DFT results

Compound, Space group, Case, Method, Remark, Theoretical electronic band gap [eV], experiment
Cs₂SeI₄, I4/mmm, -, DFT-LDA, -, 1.31, -
AgCu₂PSe₄, I-42m, -, WC, doubtful: the gap is so narrow that the bands may be crossed or inverted, 0.04, -
MoWSe6, C2/m, -, AM05, -, 0.00, -
Cs₂K₂Mg₄SbP₃, I4mm, -, HSE06 hybrid DFT, -, 1.85, -
Sc₂HfN₂, R-3m, -, r2SCAN meta-GGA, -, 0.00, -
Sr₂OIBr, Ima2, -, DSH, -, 6.11, -
NaCdP, F-43m, on the lattice of NaCdAs, HSE06 hybrid DFT, -, 0.55, -
TiWS₂Se₂, Cm, -, HISS+SOC, -, 0.00, -
PtZnC₄N₄, P4₂/mcm, -, N12-SX, -, 5.34, -
rock-salt CaTe, Fm-3m, -, revTPSS, -, 1.62, optical gap 4.1 eV
CdZn3S3Te, Cm, +1.5% uniaxial strain along [100], HSE06 hybrid DFT, -, 1.14, -
HfZrInN, P-3m1, -, r2SCAN meta-GGA, -, 0.00, -
TaVMn, Imma, -, PBEsol+DMFT, -, 0.00, -
FrCsAt₂, P4/mmm, (001) plane strained biaxially by +1.6%, SCAN0, -, 4.41, -
CdHgS2, C2, -, r2SCAN meta-GGA, -, 1.17, -
Pb₂ZnSSe₂, P-3m1, -, HSE06 hybrid DFT, -, 0.45, -
Hf2SnN, R-3m, -, rSCAN, -, 0.00, -
CdHg₅S₄Te₂, P3m1, "+3% strain along the [11-20] axis, no transverse cell relaxation", HISS, -, 0.00, -
CdZnTe2, Pmm2, +1% biaxial strain in the (001) plane, GW (G0W0@r²SCAN), -, 1.88, -
CaAuF₅, P-1, (001) plane strained biaxially by -0.5%, HSE06 hybrid DFT, -, 4.56, -
tetragonal PbTiO3, P4mm, +0.75% uniaxial strain along [110], HLE16, -, 1.84, -
Si2SnGe, Cc, -1% uniaxial strain along [001], GGA-PBEsol, -, 0.31, -
Ru₃IrNi₂, P3m1, -, WC, -, 0.00, -
HgMg3S4, R3m, -, HSE06 hybrid DFT, -, 2.24, -
SrCdO2, P4/mmm, on the lattice of SrCuO2, HSE12s, -, 0.00, -
orthorhombic yttrium indate, -, -, DD-r²SCANH, -, 5.35, "YInO3 (P63cm): band gap 3.8 eV (powder, diffuse reflectance edge)"
Hf3SnC, Pm-3m, -, HSE06 hybrid DFT, -, 0.00, -
Hf₆Nb₂VIn₃, Cmmm, -, GGA-PBEsol, -, 0.00, -
Na₂CdO₂, I4/mmm, -, DD-RSH-CAM, -, 3.96, -
K2CaPbO4, P2/m, -, HSE06 hybrid DFT, -, 2.59, -
V₃Mo₂Rh, P4/mmm, -, rSCAN, -, 0.00, -
GeSi₅, P3m1, -, MN15, -, 2.26, -